First-principles data

formula & space group & case & method & remark & result & experimental value \\
\hline
ordered Ge$_{0.5}$Si$_{0.5}$O$_2$ & C222$_1$ & - & GGA-PBEsol & - & enthalpy of formation -2.28 eV per atom & - \\
BaFe2HfO6 & R3 & -3.6% biaxial strain in the (0001) plane, other dimensions held & GGA-PBEsol & doubtful & hole effective mass (harmonic mean over directions) 2.499 m_0 & - \\
CdSiN2 & R3m & -0.5% biaxial strain in the (0001) plane & r²SCAN & - & strain energy 0.608 meV per atom; average in-plane normal stress (+ tensile, − compressive) -1.490 GPa & - \\
NiSi2 & Fm-3m & +0.75% biaxial strain in the (001) plane & r²SCAN & - & mean atomic volume 13.1 Å³/atom & unstrained NiSi2 (Fm-3m): volume = 13.17 Å³/atom (diffraction) \\
ordered In$_{0.75}$Ga$_{0.25}$Se$_{0.5}$S$_{0.5}$ & R3m & (0001)-plane biaxial strain: +1% & PBE+D3(BJ) & - & out-of-plane strain ε$_⊥$ for the (0001) orientation -0.703 % & - \\
Li$_4$GeCO$_6$ & C2 & - & r²SCAN+rVV10 & - & mean atomic volume 9.6 Å³/atom & - \\
NaMg$_{14}$Nb & P$\bar{6}$m2 & (11$\bar{2}$0)-plane biaxial strain: +1.5% & GGA-PBEsol & - & calculated bandgap 0.00 eV & - \\
TiNiAl$_2$ & I4/mmm & uniaxial strain ∥ [001]: +3% & MACE-MPA-0 (machine-learned potential) & - & mean atomic volume 13.9 Å³/atom & - \\
ordered In$_{0.25}$Ga$_{0.25}$Al$_{0.5}$P & Cm & (001)-plane biaxial strain: -4.5% & HSE06@PBE & - & calculated bandgap 1.58 eV & - \\
CuZr$_2$ & C2/m & (010)-plane biaxial strain: -1.2% & GGA-PBEsol & - & density of states within about 0.2 eV of the Fermi energy 0.994 states/eV per atom; strain energy 2.727 meV per atom; average in-plane normal stress (+ tensile, − compressive) -2.006 GPa & - \\
RuAg & R-3m & - & MACE-MPA-0 (machine-learned potential) & - & mean atomic volume 15.6 Å³/atom & - \\
PtPdSe$_4$ & P2$_1$/c & (010)-plane biaxial strain: -1% & GGA-PBEsol & - & strain energy 1.573 meV per atom; average in-plane normal stress (+ tensile, − compressive) -1.123 GPa & - \\
GaAl$_2$P$_3$ & P3m1 & - & GGA-PBEsol & - & mean atomic volume 20.3 Å³/atom & - \\
hexagonal ZnS & - & - & DFT-LDA & - & incompressibility 85 GPa & bulk modulus = 76 GPa (single crystal) \\
MgSiAs$_2$ & R$\bar{3}$m & (0001)-plane biaxial strain: +3% & rSCAN & - & mean atomic volume 19.5 Å³/atom & - \\
TiNb$_2$N$_3$ & C2/c & - & PET-MAD-S 1.6 (machine-learned potential) & - & enthalpy of formation -1.44 eV per atom & - \\
HfZrS2Se2 & P-3m1 & - & PBE+D3(BJ) & without LO-TO splitting & highest Γ-point phonon frequency 328 cm^-1 & - \\
ordered Ba$_{0.5}$Ca$_{0.5}$TiO$_3$ & P4/mmm & under uniaxial strain of +2% in the [001] direction, other dimensions fixed & GGA-PBE & - & calculated direct gap E$_g$,dir 1.817 eV & - \\
ordered Ge$_{0.75}$Sn$_{0.25}$Se$_{0.875}$Te$_{0.125}$ & Pm & (001)-plane biaxial strain: -1.5% & r²SCAN & - & d$_{max}$ from Se to its first coordination shell 3.318 Å; out-of-plane strain ε$_⊥$ for the (001) orientation 2.847 % & - \\
cubic perovskite SrRuO$_3$ & - & - & GGA-PBE & doubtful: it includes the strain energy of another functional's geometry & enthalpy of formation -1.72 eV per atom & - \\
Hf3S4Se2 & P-3m1 & +1.5% biaxial strain in the (0001) plane & PBE+D3(BJ) & - & strain energy 4.647 meV per atom; average in-plane normal stress (+ tensile, − compressive) 2.263 GPa & - \\
CoNiGeSi & Pmc21 & -0.75% biaxial strain in the (100) plane & GGA-PBE & - & density of states within about 0.2 eV of the Fermi energy 0.335 states/eV per atom; strain energy 0.475 meV per atom; average in-plane normal stress (+ tensile, − compressive) -0.724 GPa & - \\
Ta$_2$O$_5$ & C2/m & relaxed from C2/m & GGA-PBEsol & doubtful: it includes the strain energy of another functional's geometry & enthalpy of formation -2.82 eV per atom & Ta2O5 (phase not stated): formation enthalpy = -489 kcal/mol (298 K) \\
CaPbPBr & Pmm2 & - & GGA-PBEsol & - & mean atomic volume 37.0 Å³/atom & - \\
double perovskite Ba$_2$CaIrO$_6$ & - & uniaxial strain ∥ [001]: +2.4% & GGA-PBEsol & not the ground state & mean atomic volume 14.8 Å³/atom & unstrained Ba2CaIrO6 (Fm-3m): volume = 14.63 Å³/atom (298 K, diffraction) \\
ordered Ga$_{0.5}$Al$_{0.5}$As & P3m1 & - & GGA-PBE & - & arithmetic mean of the Voigt and Reuss shear moduli 39.21 GPa; modulus of elasticity (Hill average) 97.68 GPa; C$_{11}$ 121.9 GPa; C$_{12}$ 41.26 GPa; C$_{13}$ 27.40 GPa & - \\
GeSi4C5 & Cm & - & GLLB-SC & - & hole effective mass (harmonic mean over directions) 0.575 m_0 & - \\
RbVOF$_4$ & Pnma & - & r²SCAN & - & magnetization M 0.00 μ_B/atom & - \\
HfTiVN3 & P3m1 & - & r²SCAN & - & mean atomic volume 10.0 Å³/atom & - \\
Nb$_6$HgSn & Pm$\bar{3}$ & - & GGA-PBE & - & enthalpy of formation -0.01 eV per atom & - \\
Ga4P2AsSb & P-42m & - & PBE+D3(BJ) & - & electron effective mass m* 0.04 m_0 & - \\
Y3ScIn2N6 & Pmmm & - & PET-MAD-S 1.6 (machine-learned potential) & - & mean atomic volume 13.5 Å³/atom & - \\